Simulation summary

r2SCAN meta-GGA gives ordered InAs₀.₅Sb₀.₅ (P4/nmm) a cell length a of 5.740 Å, a cell parameter along the c axis of 6.528 Å, a calculated density of 6.583 g/cc, an average nearest-neighbor distance of 2.799 Å and a minimum nearest-neighbour distance of 2.645 Å. r2SCAN meta-GGA predicts that cadmium-site gallium (Ga_Cd) (site 1 of 4) in Cd4 Mg3 Se2 Te5 (P1) (substituted fraction x = 1/8) has a cell length a of 4.524 Å, a unit cell dimension b of 7.800 Å, a cell parameter along the c axis of 13.45 Å, an average distance from the dopant site to its 4 nearest neighbors of 2.788 Å and a relative change in volume per atom of -0.095 %. r2SCAN meta-GGA predicts that Cs2BaCd2Te4 (P-1) has a cell length a of 4.802 Å, a unit cell dimension b of 9.241 Å and a cell parameter along the c axis of 9.498 Å. r2SCAN meta-GGA gives magnesium-site gallium (Ga_Mg) in Ag1 In1 Mg2 S4 (I4̄2m) (substituted fraction x = 1/10) a cell length a of 5.791 Å, a cell parameter along the c axis of 11.30 Å, an average distance from the dopant site to its 4 nearest neighbors of 2.432 Å and a relative change in volume per atom of 0.347 %. r2SCAN meta-GGA predicts that Zn substituting for Sn in AuIn3SnSb (Pmm2) (1 in 4) has a cell length a of 4.581 Å, a unit cell dimension b of 5.137 Å, a cell parameter along the c axis of 6.817 Å, an average distance from the dopant site to its 8 nearest neighbors of 2.869 Å and a relative change in volume per atom of -3.469 %. r2SCAN meta-GGA gives Al2 In1 N6 Sc3 (Pmmm) a cell length a of 3.086 Å, a unit cell dimension b of 4.429 Å and a cell parameter along the c axis of 9.349 Å. HSE06 hybrid DFT predicts that Cs2PdHgBr6 (I4/mmm) has a cell length a of 8.010 Å and a cell parameter along the c axis of 11.44 Å. r2SCAN meta-GGA predicts that Re substituting for W (site 2 of 3) in W7Mo5 (Cmmm) (1 in 14) has a cell length a of 6.323 Å, a unit cell dimension b of 18.92 Å, a cell parameter along the c axis of 3.160 Å, an average distance from the dopant site to its 8 nearest neighbors of 2.733 Å and a relative change in volume per atom of -0.295 %. r2SCAN meta-GGA gives calcium-site lanthanum (La_Ca) (next to 1 Ca, 12 Pt and 3 Sr) in ordered Sr₀.₂₅Ca₀.₇₅Pt₂ (Cm) (substituted fraction x = 1/9) a cell length a of 9.441 Å, a unit cell dimension b of 5.450 Å, a cell parameter along the c axis of 9.448 Å, an average distance from the dopant site to its 16 nearest neighbors of 3.263 Å and a relative change in volume per atom of 0.582 %. r2SCAN meta-GGA predicts that Co1 Ir4 (C2/m) has a cell length a of 8.472 Å, a unit cell dimension b of 3.804 Å and a cell parameter along the c axis of 5.991 Å. r2SCAN meta-GGA predicts that Co substituting for Mn in La2MnAuN (P4/mmm) (25% Co) (remark: doubtful) has a cell length a of 5.303 Å, a cell parameter along the c axis of 3.791 Å, an average distance from the dopant site to its 2 nearest neighbors of 1.810 Å and a relative change in volume per atom of -1.619 %. r2SCAN meta-GGA gives tantalum-site scandium (Sc_Ta) (6-fold site) in C2 Ta3 (R3̄m) (substituted fraction x = 1/21) a cell length a of 3.140 Å, a cell parameter along the c axis of 22.43 Å, an average distance from the dopant site to its 6 nearest neighbors of 2.270 Å and a relative change in volume per atom of 0.405 %. HSE06 hybrid DFT predicts that rocksalt magnesium monoxide has a cell length a of 4.199 Å. In the lab, it shows a = 4.2 Å (periclase, fully sintered). r2SCAN meta-GGA predicts that In substituting for Ag in Pd5AgP (P4/mmm) (1 in 4) has a cell length a of 3.930 Å, a cell parameter along the c axis of 6.953 Å, an average distance from the dopant site to its 12 nearest neighbors of 2.833 Å and a relative change in volume per atom of 0.397 %. r2SCAN meta-GGA gives YIrZn (P31m) a cell length a of 7.075 Å and a cell parameter along the c axis of 3.921 Å. DFT (PBEsol) predicts that a thin (110)-oriented layer of Ga1 Ni1 Sc2 (≈9-Å-thick layer, indices in the ordered crystal's lattice basis) has a cell length a of 4.528 Å, a unit cell dimension b of 6.521 Å, an average nearest-neighbor distance of 2.624 Å and a vertical distance between the top and bottom atoms of 6.898 Å. r2SCAN meta-GGA predicts that indium-site magnesium (Mg_In) in ordered AuIn₀.₅Al₁.₅ (P4̄m2) (substituted fraction x = 1/4) has a cell length a of 4.338 Å, a cell parameter along the c axis of 6.153 Å, an average distance from the dopant site to its 10 nearest neighbors of 2.907 Å and a relative change in volume per atom of -0.660 %. r2SCAN meta-GGA gives Au1 Ba2 Ir1 (R3m) a cell length a of 4.597 Å, a cell parameter along the c axis of 25.43 Å, a calculated density of 7.106 g/cc, an average nearest-neighbor distance of 2.999 Å and a mean bond length at the Au site for 3-fold coordination of 2.654 Å. r2SCAN meta-GGA predicts that silicon-site bismuth (Bi_Si) (site 1 of 3) in Co6 Hf1 Si6 Zr2 (I4/mmm) (dopant: Bi, 16.7%) has a cell length a of 3.744 Å, a cell parameter along the c axis of 30.51 Å, an average distance from the dopant site to its 5 nearest neighbors of 2.626 Å and a relative change in volume per atom of 7.921 %. r2SCAN meta-GGA gives Sc3RuCoGa4 (P3) a cell length a of 7.227 Å and a cell parameter along the c axis of 3.243 Å. DFT (PBEsol) gives iron-site lithium (Li_Fe) (8-fold site) in Fe5 Si3 (P6₃/mcm) (dopant: Li, 10%) a cell length a of 6.612 Å, a cell parameter along the c axis of 4.579 Å, an average distance from the dopant site to its 8 nearest neighbors of 2.338 Å and a relative change in volume per atom of -0.884 %. r2SCAN meta-GGA gives silicon-site ruthenium (Ru_Si) in tantalum disilicide (TaSi₂) (P3₂12) (substituted fraction x = 1/18) a cell length a of 4.774 Å, a cell parameter along the c axis of 6.622 Å, an average distance from the dopant site to its 14 nearest neighbors of 2.837 Å and a relative change in volume per atom of 0.880 %. r2SCAN meta-GGA predicts that Mg4Ag4Ga4Se11I (Cm) has a cell length a of 11.83 Å, a unit cell dimension b of 8.625 Å and a cell parameter along the c axis of 13.74 Å. DFT (PBEsol) predicts that calcium metagermanate perovskite (Pnma) has a cell length a of 5.304 Å, a unit cell dimension b of 7.454 Å and a cell parameter along the c axis of 5.260 Å. In the lab, CaGeO3 (Pnma) shows a = 5.261, b = 5.27, c = 7.447 Å (orthorhombic GdFeO3-type perovskite, single crystal, 300 K, Pbnm setting, single-crystal X-ray diffraction, on the paper's own axes).